Calculated properties

compound  symmetry  experimental value  method  mean atomic volume [Å^3/atom]
Ba2YAuPb2  P-4m2, #115  -  DFT-PBE  35
rocksalt ThN  -  volume = 17.01 Å³/atom (diffraction)  DFT-r2SCAN  17
GaGe3Si6  I-4m2, #119  -  DFT-PBEsol  21
Sb3Te2S  P-3m1, #164  -  r²SCAN+rVV10  30
SrRh3As  P4mm, #99  -  DFT-PBE  19
CaZnGa4  P-6m2  -  DFT-PBE  20
AgGeTaO5  C2/c, #15  -  DFT-r2SCAN  13
GeNbS2  P6_3/mmc, #194  -  DFT-PBE  20
Ti2RhH2  I4/mmm  -  DFT-PBE  10
KNaNb2O6  Imm2  -  DFT-r2SCAN  13
Ba2PdZn  Amm2  -  DFT-PBE  35
Pt2TiGa  I4/mmm  -  DFT-r2SCAN  15
Ag2GeBr6  C2/m, #12  -  r²SCAN+rVV10  27
AcCrO3  Pm-3m, #221  -  r²SCAN+rVV10  12
AgSr2YS4  Cmmm  -  DFT-r2SCAN  25
Heusler ScPd2Al  Fm-3m  -  DFT-r2SCAN  16
Sr2Cu2HfS5  C2/m, #12  -  DFT-r2SCAN  21
cubic WO3  -  WO3 (P21/c): volume = 13.22 Å³/atom (diffraction)  DFT-r2SCAN  14
ScI2  P-3m1  -  DFT-PBEsol  32
ZnSb2O3Cl2  Pnma  volume = 19.29 Å³/atom (298 K, diffraction)  optB86b-vdW  19
NaSr4TlN2  R-3m, #166  -  r²SCAN+rVV10  29
Na3AuTe2  Ibam  -  r²SCAN+rVV10  31
Sm4O4Se3  Amm2, #38  volume = 19.02 Å³/atom (293 K, diffraction)  DFT-r2SCAN  19
SiHClF6  P1  -  r²SCAN+D4  16
ordered NbPtGa0.5Al0.5  P-4m2, #115  -  DFT-HSE06  18
BaPt3P  P4/nmm  -  DFT-r2SCAN  19
PbV2O6  P-3, #147  -  DFT-r2SCAN  13
Tl4SrV2O8  P2_1, #4  -  r²SCAN+rVV10  18
LuCuS2  P2_1/c, #14  LuCuS2 (Pnma): volume = 20.06 Å³/atom (diffraction)  r²SCAN+rVV10  18
NaO2H  P21  -  DFT-HSE06  10
HfTcRuSb  P4/nmm, #129  -  r²SCAN+rVV10  16
ScAlCl6  R3, #146  -  r²SCAN+rVV10  24